DFT results

MoNb₃O₈ in C222 / SevenNet-0 (machine-learned potential) (remark: doubtful: it relaxed to a cell whose proportions differ from the given one's by over 8%) / average volume per atom 13.6 A^3/atom
Zn₂CaGe₂ in P4/nmm / DFT (PBE) / average volume per atom 20.1 A^3/atom; vs experimental value: Zn2CaGe2 (I4/mmm): volume 19.23 Å³/atom (diffraction)
LiCdH2 in P4/mmm / r2SCAN meta-GGA / average volume per atom 11.8 A^3/atom
MgHgSe2 in R3m / DFT-LDA / average volume per atom 26.4 A^3/atom
ordered Mg₀.₅Zn₀.₅Au₃ in P4/mmm / DFT (PBEsol) / average volume per atom 16.5 A^3/atom
RuCo2Ni2Si10 in R3m / DFT (PBEsol) / average volume per atom 13.1 A^3/atom
NbScO₄ in P4̄m2, at p = 6 GPa / PET-OMat-S (machine-learned potential) / average volume per atom 10.6 A^3/atom
Rh2AgCu3 in Pm / DFT (PBE) / average volume per atom 13.9 A^3/atom
NaTl-type GaLi / DFT (PBEsol) (remark: doubtful) / average volume per atom 14.9 A^3/atom; vs experimental value: volume 14.54 Å³/atom (diffraction)
In₂CdGeO₆ in P6̄m2, at p = 16 GPa / DFT (PBE) / average volume per atom 12.2 A^3/atom
RhMn₃N in Pm3̄m / DFT (PBE) (remark: doubtful: a missing or small moment may come from starting with too little spin, or none) / average volume per atom 10.5 A^3/atom
Rb2KVO8 in I-42m / DFT (PBEsol) / average volume per atom 15.2 A^3/atom
Hf3SnO8 in Amm2 / MACE-MPA-0 (machine-learned potential) / average volume per atom 11.4 A^3/atom
SnPbO₃ in Amm2 / DFT (PBE) / average volume per atom 14.4 A^3/atom; vs experimental value: SnPbO3 (Fd-3m): volume 15.39 Å³/atom (diffraction)
Cu₉Ni in P6̄m2, uniaxially strained by -2% along [112̄0] / EAM (force field) / average volume per atom 11.7 A^3/atom
RbMnBi in P4/nmm / DFT (PBE) / average volume per atom 33.8 A^3/atom
HfVO4 in Cmmm / DFT (PBE) / average volume per atom 11.4 A^3/atom
Pt₂CsSe₃ in R3̄m, at p = 4 GPa / DFT (PBE) / average volume per atom 26.3 A^3/atom
NaBr in P6₃/mmc, initially wurtzite / DFT (PBE) / average volume per atom 33.3 A^3/atom; vs experimental value: NaBr (Fm-3m): volume 26.64 Å³/atom (diffraction)
ordered PbSe₀.₅Te₀.₅ in R3̄m / DFT (PBEsol) / average volume per atom 30.8 A^3/atom
delta-WN in P6̄m2 / DFT (PBE) / average volume per atom 10.4 A^3/atom; vs experimental value: volume 10.23 Å³/atom (diffraction)
GaAuSSe in Cm, (001) biaxial strain, ε = +0.5% / r2SCAN+D3(BJ) / average volume per atom 22.4 A^3/atom
PbSi7C8 in P3m1, -0.75% uniaxial strain along [0001] / GFN1-xTB (tight binding) / average volume per atom 11.9 A^3/atom
Ti2V3Mo3 in Pmm2 / PET-OMat-S (machine-learned potential) / average volume per atom 15.1 A^3/atom
cubic ZrPbO₃ / DFT-LDA / average volume per atom 13.9 A^3/atom; vs experimental value: ZrPbO3 (Pbam): volume 14.27 Å³/atom (100 K, diffraction)
VFeN₂Br₂ in P6̄m2 / rev-vdW-DF2 / average volume per atom 16.7 A^3/atom
ordered Na₂MgSe₀.₅S₁.₅ in Amm2 / SevenNet-l3i5 (machine-learned potential) / average volume per atom 26.2 A^3/atom
anti-Ruddlesden-Popper Sr₄Sb₂O in I4/mmm / SevenNet-l3i5 (machine-learned potential) / average volume per atom 31.1 A^3/atom
ordered Mg₀.₁₂₅Cd₀.₁₂₅Zn₀.₇₅S in P4̄2m / PBE+D3(BJ) / average volume per atom 20.8 A^3/atom
Cd₆S₄SeTe in P3m1 / DFT (PBE) / average volume per atom 28.3 A^3/atom
PbSn4Se5 in I4/mmm / optB88-vdW / average volume per atom 29.2 A^3/atom
NiRu₂Ge₂Si in P3m1, at p = 9 GPa / PET-OMAD-S (machine-learned potential) / average volume per atom 12.3 A^3/atom